Sr2Cu2BiSb in P-4m2, on the lattice of Ca2Cu2BiSb; r2SCAN; DOS near E$_F$ (about ±0.4 eV) 0.052 states/eV per atom; Voigt–Reuss–Hill shear modulus 35.35 GPa; modulus of elasticity (Hill average) 92.48 GPa; stiffness matrix element C11 125.1 GPa; stiffness matrix element C12 77.58 GPa; stiffness matrix element C13 38.11 GPa
BiIn$_4$Te$_3$ in I4/mmm; r2SCAN+SOC; DOS near E$_F$ (about ±0.2 eV) 0.371 states/eV per atom
Eu₃ScPt₄ in P4/mmm, No. 123; HSE03; volume per atom 22.1 Å^3/atom
KRbH$_2$I$_4$ in I422, -1.5% uniaxial strain parallel to [100]; PBEsol; energy relative to the unstrained structure 0.419 meV per atom; uniaxial stress (tension positive) -0.230 GPa
Bi$_2$InAu$_2$ in P2$_1$/m, +1.6% equibiaxial strain in (100); PBEsol; lattice parameter a 5.686 angstrom; unit cell dimension b 4.588 angstrom; unit cell dimension c 9.961 angstrom; crystallographic density D$_x$ 11.85 g cm⁻³; mean distance to the closest neighbouring atom 2.837 angstrom; shortest Au–X distance (X in the first shell) 2.789 angstrom
VHfSb in I4/mmm, -0.5% equibiaxial strain in (110); r2SCAN; relative change in the (110) interplanar spacing 0.250 %
Ge$_2$Si$_5$C in P3m1, under 6 GPa pressure; r2SCAN; DOS near E$_F$ (about ±0.2 eV) 0.098 states/eV per atom
PdNi$_3$La$_4$O$_{10}$ in P-1; PET-OMat-S (machine-learned potential) (remark: without LO-TO splitting); highest phonon wavenumber at q = 0 (without LO–TO splitting) 615 cm^-1
CBr4 in Fdd2; rev-vdW-DF2; volume per atom 30.8 Å^3/atom; vs measured: CBr4 (C2/c): volume = 31.88 Å³/atom (diffraction)
NiPt$_2$Co$_3$Fe$_2$ in Pmm2; r2SCAN-L; net magnetic moment μ 1.58 μ_B/atom
IrPtRh4Ni2Al8 in Imm2; SCAN; calculated band gap 0.00 eV
ReW$_3$O$_{12}$ in I4mm; WC; volume per atom 13.7 Å^3/atom
2H-ZnSe, -2.25% uniaxial strain parallel to [1-100]; MGGAC; orientationally averaged effective hole mass (harmonic average) 0.452 mₑ; vs measured: unstrained ZnSe (phase not stated): hole mass = 0.6 m_e (300 K, zincblende and wurtzite not distinguished)
Pd$_3$Co$_5$ in R3m; OFR2; net magnetic moment μ 1.24 μ_B/atom
Al$_5$Co$_4$Ru in P4/mmm; r2SCAN; bulk modulus B$_0$ 201 GPa
α-N in Pa-3, started as P213; G0W0+BSE; binding energy E$_b$ of the lowest-energy direct exciton 6.432 eV; lowest optically allowed excitonic transition energy 12.25 eV; n(589 nm) with excitonic effects 1.294; vs measured: N2 (Pa-3): refractive index = 1.21 (film, at 632.8 nm, 20 K, double-laser interferometry during growth)
TaNb2W4Mo in R-3m; HSE06; formation energy per atom -0.06 eV atom⁻¹
ScTaN2O in P4mm; BEEF-vdW; formation energy per atom -1.74 eV atom⁻¹
C8H18N2Te4 in C2/m, -1.5% biaxial strain in the (100) plane; TASK; calculated smallest valence-to-conduction band gap at the same k-point 1.583 eV
TaAu$_3$Se$_4$ in Imm2; PBEsol; energy relative to the ordered P-43m structure 147.2 meV per atom
AgNi$_4$Se$_8$ in F-43m, +2.4% uniaxial strain parallel to [111]; PBEsol+DMFT; maximum PM-phase persistent d-shell moment 0.118 μB; instantaneous d-shell moment (maximum over sites) 1.101 μB; quasiparticle mass enhancement 1/Z 1.155
BeIn2SiN4 in I-42m; HSE06; calculated smallest valence-to-conduction band gap at the same k-point 2.611 eV
InNbTaC in P-3m1; LDA (remark: doubtful: it includes the strain energy of another functional's geometry); formation energy per atom -0.51 eV atom⁻¹
PtBaSi in P2$_1$3, lattice parameters set to BaRhSi values; optB88-vdW; DOS near E$_F$ (about ±0.4 eV) 0.300 states/eV per atom
Y$_3$Mg$_2$ in P4/mmm, under 3 GPa pressure; revTPSS; DOS near E$_F$ (about ±0.2 eV) 1.279 states/eV per atom
NiPd$_4$Ru$_4$ in I4/mmm, +3% uniaxial strain parallel to [001]; LDA; DOS near E$_F$ (about ±0.2 eV) 1.510 states/eV per atom
TlRh$_2$Nb$_2$Sb in I-42d; PBEsol; stiffness matrix element C13 129.6 GPa; stiffness matrix element C33 250.7 GPa; stiffness matrix element C44 62.88 GPa; isotropic Poisson ratio (VRH) 0.337; longitudinal sound velocity v$_l$ (polycrystalline) 4.953 km/s; shear sound speed (polycrystalline) 2.454 km/s
LuGa₂Al₄P₇ in #44, at a pressure of 2 GPa; r2SCAN; maximum first-shell bond length around gallium 2.362 angstrom; ΔV/V -2.225 %
Al$_3$Ga$_2$AsSb$_4$ in Cm, +1% uniaxial strain parallel to [010]; HSE06; lattice parameter a 22.28 angstrom; unit cell dimension b 4.334 angstrom; unit cell dimension c 6.031 angstrom; crystallographic density D$_x$ 4.635 g cm⁻³; mean distance to the closest neighbouring atom 2.590 angstrom; shortest Sb–X distance (X in the first shell) 2.651 angstrom
Sn$_2$HfTe$_6$, nanosheet; HSE06 (remark: doubtful: this k-mesh is coarse for a metal); vacuum work function 5.38 eV
ordered In$_{0.4}$Ga$_{0.6}$P in Imm2, -0.8% equibiaxial strain in (100); PBEsol; volume per atom 21.9 Å^3/atom
HfRh5 in Cmmm; MS-PBEl; DOS near E$_F$ (about ±0.2 eV) 1.041 states/eV per atom